Calculated properties

With r2SCAN+rVV10, we obtain for GeBi$_{4}$Te$_{7}$ (space group P$\bar{3}$m1) (ε$_{biax}$ = -3% in the (0001) plane, all other strains zero) a computed smallest direct gap of 0.703 eV. Experiment gives unstrained GeBi4Te7 (P-3m1) a band gap of 0.21 eV (electrical resistivity).
Calculations on LaTaO$_{4}$ (space group C2/m) with r²SCAN yield a density of 6.360 g/cm³, a mean distance to the nearest neighbour of 1.998 Å, a lattice constant a of 14.03 Å, a lattice constant b of 4.000 Å, a lattice constant c of 7.424 Å and a β of the conventional cell of 105.7 °.
Calculations on Pb$_{2}$CdI$_{6}$ (space group P$\bar{3}$1m) with HSE06+D3 yield a computed smallest direct gap of 3.302 eV.
Calculations on PdNiGa2 (space group P4/mmm) with MS-PBEl yield a density of states within about 0.2 eV of the Fermi level of 0.419 states/eV per atom and a mean Fermi velocity of 6.968 10⁵ m/s.
Calculations on LaYAgZn (space group P4mm) with PBEsol yield an elastic Debye temperature of 215.4 K.
Calculations on Al$_{2}$BP$_{3}$ (space group I$\bar{4}$m2) with r²SCAN yield a volume of 17 Å³ per atom.
With r²SCAN, we obtain for ordered Sn$_{0.5}$Ge$_{0.5}$O$_{2}$ (space group Pmmm) (uniaxially strained by +4.5% along [100], zero transverse strain) a computed smallest direct gap of 0.897 eV.
Calculations on YGaSe$_{3}$ (space group R3m) (using the YInSe$_{3}$ cell parameters) with r2SCAN+D3(BJ) yield a computed band gap of 0.3 eV.
Calculations on CaS$_{2}$ (space group Immm) with HSE06 yield a computed band gap of 1.3 eV.
With PET-OMAD-S (machine-learned potential), we obtain for MgCd$_{3}$S$_{2}$Se$_{2}$ (space group R3m) a formation energy of -0.8 eV per atom.
With PBEsol, we obtain for Zr$_{2}$CTe (space group P6$_{3}$/mmc) (remark: without LO-TO splitting) a highest zone-center phonon frequency of 532 cm⁻¹.
Calculations on InAl$_{2}$N$_{3}$ (space group Imm2) ((001) biaxial strain, ε = +1.2%) with PBEsol (remark: without LO-TO splitting) yield a highest zone-center phonon frequency of 705 cm⁻¹.
With PBEsol, we obtain for AuTi2As3 (space group P-4m2) a lowest optical phonon at the zone centre (negative if imaginary) of 65.37 cm⁻¹.
With HSE06, we obtain for Pd$_{2}$PtSe$_{6}$ (space group R$\bar{3}$) (remark: doubtful: it includes the strain energy of another functional's geometry) a formation energy of -0.4 eV per atom.
Calculations on BaTiO$_{3}$ (space group Amm2) with r²SCAN yield a lowest optical phonon at the zone centre (negative if imaginary) of -74.13 cm⁻¹, a mean electronic relative permittivity of 5.295 and a long-wavelength refractive index (mean over directions) of 2.301. In the lab, it shows a refractive index of 2.395 (orthorhombic, at 589 nm, least principal value). In the lab, BaTiO3 (tetragonal perovskite, P4mm) shows an electronic permittivity of 5.3 (single crystal, ellipsometry).
Calculations on Ba$_{4}$O$_{3}$ (space group P$\bar{4}$3m) (ε$_{biax}$ = +3.6% in the (111) plane, all other strains zero) with HSE06 (remark: without LO-TO splitting) yield a highest zone-center phonon frequency of 302 cm⁻¹.
Calculations on NbZr$_{2}$C (space group Cmcm) ((010) biaxial strain, ε = +2%) with PBEsol yield a lattice constant a of 3.200 Å, a lattice constant b of 10.75 Å, a lattice constant c of 7.728 Å, a density of 7.181 g/cm³, a mean distance to the nearest neighbour of 2.358 Å and a shortest distance from C to its first shell of neighbours of 2.203 Å.
Calculations on Hf$_{3}$NbGa$_{2}$N$_{2}$ (space group P3m1) with BEEF-vdW yield a volume of 15 Å³ per atom.
With PET-OMat-S (machine-learned potential), we obtain for Ti2NbSi2 (space group P4/mbm) an elastic constant C44 of 102.9 GPa, a Poisson's ratio (Hill average) of 0.242, a longitudinal speed of sound in a polycrystal of 7.379 km/s, a transverse speed of sound in a polycrystal of 4.307 km/s and an elastic Debye temperature of 569.4 K.
With r²SCAN, we obtain for Cu3Au-type NbIr$_{3}$ (+1% axial strain in the [110] direction) a density of 18.65 g/cm³, a mean distance to the nearest neighbour of 2.755 Å, a shortest distance from Ir to its first shell of neighbours of 2.755 Å, a longest distance from Ir to its first shell of neighbours of 2.785 Å and a mean transverse strain of -0.219 %. As measured, unstrained NbIr3 (L12, Pm-3m) has a density of 18.8 g/cm³.
Calculations on rutile SnO2 (space group P42/mnm) (+1.2% biaxial strain in the (110) plane) with HSE06 yield a computed band gap of 2.5 eV. Experiment gives unstrained SnO2 (P42/mnm) a band gap of 3.5 eV (approximate).
Calculations on Sr2Mg2Ag4AlIn3 (space group Cm) with PBEsol yield a density of states within about 0.4 eV of the Fermi level of 0.418 states/eV per atom, a shear modulus (Hill average) of 24.03 GPa, a Young's modulus (Hill average) of 62.42 GPa, a highest zone-centre vibration of the computed cell of 255.7 cm⁻¹, an energy of mixing from SrMgAg2In2 and SrMgAg2Al2 in the P-3m1 structure of 2.137 meV/atom and a Poisson's ratio (Hill average) of 0.299.
Calculations on CaMgPt$_{2}$Al (space group I$\bar{4}$m2) with r2SCAN+SOC yield a density of states within about 0.2 eV of the Fermi level of 0.370 states/eV per atom.
With r²SCAN, we obtain for BaCdAg2Zn (space group F222) a volume of 25 Å³ per atom.
With r²SCAN, we obtain for Ta3Mo (space group Cmcm) a computed band gap of 0.0 eV.
Calculations on YHfPt$_{4}$Si$_{2}$ (space group P$\bar{6}$m2) with r²SCAN yield a density of states within about 0.2 eV of the Fermi level of 0.177 states/eV per atom.
Calculations on HfIrCu$_{2}$ (space group P4/mmm) with PET-OMAD-S (machine-learned potential) yield a shear modulus (Hill average) of 73.18 GPa, a Young's modulus (Hill average) of 193.5 GPa, an elastic constant C11 of 278.8 GPa, an elastic constant C12 of 178.5 GPa, an elastic constant C13 of 116.6 GPa and an elastic constant C33 of 260.9 GPa.
Calculations on Ti3Pt2PdCu2Al (space group Amm2) with PBEsol yield a bulk modulus of 180 GPa.
With r²SCAN, we obtain for In$_{3}$Al$_{3}$NP$_{5}$ (space group P3m1) (pressurized to 3 GPa) a lattice constant a of 3.871 Å, a lattice constant c of 19.07 Å, a density of 3.987 g/cm³, a mean distance to the nearest neighbour of 2.316 Å, a shortest distance from P to its first shell of neighbours of 2.326 Å and a longest distance from P to its first shell of neighbours of 2.537 Å.
With AM05, we obtain for Sr$_{4}$SiGeO$_{8}$ (space group F222) a computed band gap of 3.7 eV.
Calculations on Zn$_{3}$S$_{2}$Te (space group I$\bar{4}$m2) (ε$_{biax}$ = +3.6% in the (001) plane, all other strains zero) with r2SCANh yield a computed smallest direct gap of 2.034 eV.
Calculations on Sc3Al4Ge2 (space group P-62m) with HSE06 yield a density of states within about 0.2 eV of the Fermi level of 0.411 states/eV per atom.